With DFT-r2SCAN, we obtain for La2MgCo5B2 (space group P4/mbm) a volume of 14.1 Å³/atom. Calculations on K2SrCeSe4 (space group P2/m) with r2SCAN+rVV10 yield a volume of 31.0 Å³/atom. Calculations on Ga3Ge (space group I4/mmm) with DFT-r2SCAN yield a volume of 18.3 Å³/atom. With r2SCAN+rVV10, we obtain for K2PdVS4 (space group Fddd) a volume of 24.1 Å³/atom. Calculations on Ba2ScTaSe6 (space group Fm-3m) with r2SCAN+rVV10 yield a volume of 27.3 Å³/atom. With DFT-r2SCAN, we obtain for PdPt3Ga4 (space group R3) a volume of 14.8 Å³/atom. Calculations on Y2Hf2Sn2N (space group I4/mmm) with DFT-r2SCAN yield a volume of 22.1 Å³/atom. Calculations on Sc2Ru5Si3 (space group P4/mbm) with DFT-r2SCAN yield a volume of 14.5 Å³/atom. With r2SCAN+rVV10, we obtain for Rb2TaSBr5 (space group I4mm) a volume of 31.2 Å³/atom. With DFT-r2SCAN, we obtain for K6Na14ZnTl18 (space group Pm-3) a volume of 30.3 Å³/atom. When NdMn2O5 (Pbam) is measured, the volume is 11.40 Å³/atom (293 K, diffraction). Calculations on NdMn2O5 (space group Pbam) with r2SCAN+U yield a volume of 11.6 Å³/atom. Calculations on CoAs2O4 (space group P4_2/m) with r2SCAN+U yield a volume of 14.2 Å³/atom. Calculations on Y2RuZn2 (space group Immm) with DFT-r2SCAN yield a volume of 20.2 Å³/atom. With DFT-r2SCAN, we obtain for Ag2PdF4 (space group I4/mmm) a volume of 15.0 Å³/atom. Calculations on HfBi2 (space group I4/mcm) with r2SCAN+rVV10 yield a volume of 25.9 Å³/atom. Calculations on Sr2ZnF6 (space group P2_1/c) with DFT-r2SCAN yield a volume of 14.8 Å³/atom. Calculations on Pb8Te (space group I4/mmm) with DFT-r2SCAN yield a volume of 31.2 Å³/atom. Calculations on Sc5RuAl4 (space group P4/mmm) with DFT-r2SCAN yield a volume of 18.6 Å³/atom. With r2SCAN+rVV10, we obtain for LiCeCl5 (space group C2/c) a volume of 29.0 Å³/atom. With r2SCAN+rVV10, we obtain for Ba2SnSbTe5 (space group Cmc2_1) a volume of 36.8 Å³/atom. Calculations on Mg3MnAu4 (space group P4/mmm) with DFT-r2SCAN yield a volume of 17.2 Å³/atom. Calculations on BiInV2O8 (space group P-3m1) with DFT-r2SCAN yield a volume of 15.1 Å³/atom. With DFT-r2SCAN, we obtain for NbW4Ir5 (space group P4/mmm) a volume of 15.1 Å³/atom. With DFT-r2SCAN, we obtain for YSc2Zn9 (space group R-3m) a volume of 16.5 Å³/atom. With DFT-r2SCAN, we obtain for NbPt5Al4 (space group Pmmm) a volume of 14.8 Å³/atom. With DFT-r2SCAN, we obtain for Li2Hg2IrO6 (space group C2/m) a volume of 12.7 Å³/atom. With DFT-r2SCAN, we obtain for CaIrGa2Al2 (space group Pmma) a volume of 18.3 Å³/atom. Calculations on TiCr5 (space group Cmmm) with DFT-r2SCAN yield a volume of 13.6 Å³/atom. Calculations on YCo2AsN (space group Cmcm) with DFT-r2SCAN yield a volume of 13.3 Å³/atom. With DFT-r2SCAN, we obtain for Y4NiAg (space group F-43m) a volume of 25.0 Å³/atom. Calculations on LiCeSb2 (space group P4/nmm) with r2SCAN+rVV10 yield a volume of 25.4 Å³/atom. With r2SCAN+rVV10, we obtain for C4H7InO5 (space group Cmcm) a volume of 10.2 Å³/atom.